{"compound": "Pd3AuSn2", "space_group": "P-3m1", "method": "HSE06", "density of states within about 0.2 eV of the Fermi level [states/eV per atom]": 0.256}
{"compound": "Rb2InScS4", "space_group": "P2/m", "system": "at the lattice parameters of Rb2YScS4", "method": "r2SCAN", "mean distance to the nearest neighbour [Å]": 2.828, "mean distance from the In site to its 6 nearest neighbours [Å]": 2.694}
{"compound": "LaGe2NbO8", "space_group": "I-4", "method": "PBEsol", "elastic constant C13 [GPa]": 130.2, "elastic constant C33 [GPa]": 230.1, "elastic constant C44 [GPa]": 37.66, "Poisson's ratio (Hill average)": 0.359, "longitudinal speed of sound in a polycrystal [km/s]": 6.514, "transverse speed of sound in a polycrystal [km/s]": 3.058}
{"compound": "GeSi7C2", "space_group": "R3m", "system": "(0001)-plane biaxial strain: -3%", "method": "OFR2", "volume [Å³/atom]": 16}
{"compound": "scheelite-type BaWO4", "system": "under +3.6% shear between [110] and [001]", "method": "HSE06+BSE", "binding energy of the lowest direct exciton [eV]": 2.073, "energy of the lowest bright exciton [eV]": 4.721, "refractive index at 589 nm with excitons": 1.915, "measured": "unstrained BaWO4 (I41/a): refractive index = 1.84"}
{"compound": "Na2RbRhCl6", "space_group": "R3", "method": "PBEsol", "volume [Å³/atom]": 27}
{"compound": "Sr2CN2F2", "space_group": "P-3m1", "system": "under uniaxial strain of -1% in the [1-100] direction", "method": "WC", "volume [Å³/atom]": 16}
{"compound": "V2RhC", "space_group": "R-3m", "method": "PBEsol", "resistivity times mean free path, ρλ (mean over directions) [10⁻¹⁶ Ω m²]": 7.251, "resistivity times mean free path, ρλ (in the basal plane) [10⁻¹⁶ Ω m²]": 5.576, "resistivity times mean free path, ρλ (along c) [10⁻¹⁶ Ω m²]": 18.17, "Poisson's ratio (Hill average)": 0.298, "longitudinal speed of sound in a polycrystal [km/s]": 7.258, "transverse speed of sound in a polycrystal [km/s]": 3.892}
{"compound": "Nb2GaC", "space_group": "R-3m", "method": "PBEsol", "resistivity from phonons at 300 K (in the basal plane) [μΩ cm]": 24.02, "resistivity from phonons at 300 K (along c) [μΩ cm]": 25.72, "electron-phonon coupling constant λ": 0.586, "electrons' mean free path at 300 K [nm]": 5.478}
{"compound": "SiAsS", "space_group": "P-1", "system": "+2.4% uniaxial strain along [100], other dimensions held", "method": "DD-r2SCANH", "calculated band gap [eV]": 2.2}
{"compound": "Ca3SeTe2", "space_group": "Immm", "method": "PET-MAD-S 1.6 (machine-learned potential)", "volume [Å³/atom]": 30}
{"compound": "Si7C", "space_group": "I-42m", "system": "under 5 GPa pressure", "method": "PET-OMat-S (machine-learned potential)", "volume [Å³/atom]": 17}
{"compound": "BiSb3STe5", "space_group": "Pm", "system": "under uniaxial strain of -1.2% in the [001] direction", "method": "r2SCAN+D3(BJ)", "remark": "without LO-TO splitting", "highest zone-center phonon frequency [cm-1]": 184}
{"compound": "CaInF6", "space_group": "Fm-3m", "method": "PET-MAD-S 1.6 (machine-learned potential)", "bulk modulus [GPa]": 56}
{"compound": "Rh10NiPt", "space_group": "I4/mmm", "method": "HSE06", "remark": "doubtful", "formation energy [eV/atom]": 0.0}
{"compound": "Sc4SbTe4", "space_group": "C2/m", "system": "-3% uniaxial strain along [001], other dimensions held", "method": "PBEsol", "remark": "without LO-TO splitting", "highest zone-center phonon frequency [cm-1]": 244}
{"compound": "rutile SnO2", "space_group": "P42/mnm", "system": "+2% biaxial strain parallel to (100), zero out-of-plane strain", "method": "r2SCAN", "energy relative to the unstrained cell [meV/atom]": 13.40, "mean in-plane stress, positive in tension [GPa]": 9.032}
{"compound": "Ga3Al2PAs4", "space_group": "R3m", "system": "-2.4% uniaxial strain along [11-20], other dimensions held", "method": "PET-OMat-S+D3(BJ) (machine-learned potential)", "energy relative to the unstrained cell [meV/atom]": 5.629, "uniaxial stress, positive in tension [GPa]": -3.425}
{"compound": "Bi4TeSO12", "space_group": "C222", "method": "MACE-MPA-0+D3(BJ) (machine-learned potential)", "remark": "doubtful: the cell and its end members may not have kept one structure", "energy of mixing from Bi2TeO6 and Bi2SO6 in the Ccce structure [meV/atom]": 21.70}
{"compound": "ScAlGe", "space_group": "I4/mmm", "method": "r2SCAN", "formation energy [eV/atom]": -0.6}
{"compound": "CuGeNO", "space_group": "Pmc21", "method": "r2SCAN", "formation energy [eV/atom]": -0.6}
{"compound": "RuPt2AuAl2", "space_group": "P-4m2", "method": "r2SCAN", "remark": "doubtful", "resistivity from phonons at 300 K (in the basal plane) [μΩ cm]": 22.34, "resistivity from phonons at 300 K (along c) [μΩ cm]": 81.77, "electron-phonon coupling constant λ": 0.266, "electrons' mean free path at 300 K [nm]": 6.545}
{"compound": "hexagonal K3As", "method": "r2SCAN", "volume [Å³/atom]": 37, "measured": "volume = 36.99 Å³/atom (diffraction)"}
{"compound": "PGaO2S", "space_group": "P4mm", "method": "r2SCAN+rVV10", "volume [Å³/atom]": 13}
{"compound": "Na2YSbTe4", "space_group": "P2/m", "method": "PBEsol", "transverse speed of sound in a polycrystal [km/s]": 1.881, "elastic Debye temperature [K]": 198.4}
{"compound": "SrCuSeF", "space_group": "P4/nmm", "method": "MS-B86bl", "volume [Å³/atom]": 19, "measured": "volume = 18.25 Å³/atom (diffraction)"}
{"compound": "BaSrAg4Ge2Si2", "space_group": "Amm2", "method": "PBEsol", "formation energy [eV/atom]": -0.4}
{"compound": "CoSn2", "space_group": "I4/mcm", "method": "BLYP", "density of states within about 0.4 eV of the Fermi level [states/eV per atom]": 0.569}
{"compound": "Ga2AlPAs2", "space_group": "P3m1", "method": "r2SCAN", "formation energy [eV/atom]": -0.5}
{"compound": "CGe5Si2", "space_group": "Pmm2", "method": "HSE06", "formation energy [eV/atom]": 0.3}
{"compound": "YInGe2O7", "space_group": "C2", "system": "(001)-plane biaxial strain: -2%", "method": "r2SCAN", "lowest optical phonon at the zone centre (negative if imaginary) [cm⁻¹]": 67.47, "mean electronic relative permittivity": 3.432, "long-wavelength refractive index (mean over directions)": 1.853}
{"compound": "Cu3Au-type Pt3Pb", "method": "optB88-vdW", "density of states within about 0.2 eV of the Fermi level [states/eV per atom]": 0.311, "mean Fermi velocity [10⁵ m/s]": 2.812}